## C15 HfZn2 (space group Fd-3m)
DFT (LDA) results
V/N: 15 Å3/atom
expt.: volume 16.34 Å³/atom (diffraction)

## Mo2NbCN2 (space group P3m1)
PET-OMAD-S (machine-learned potential) results
V/N: 10 Å3/atom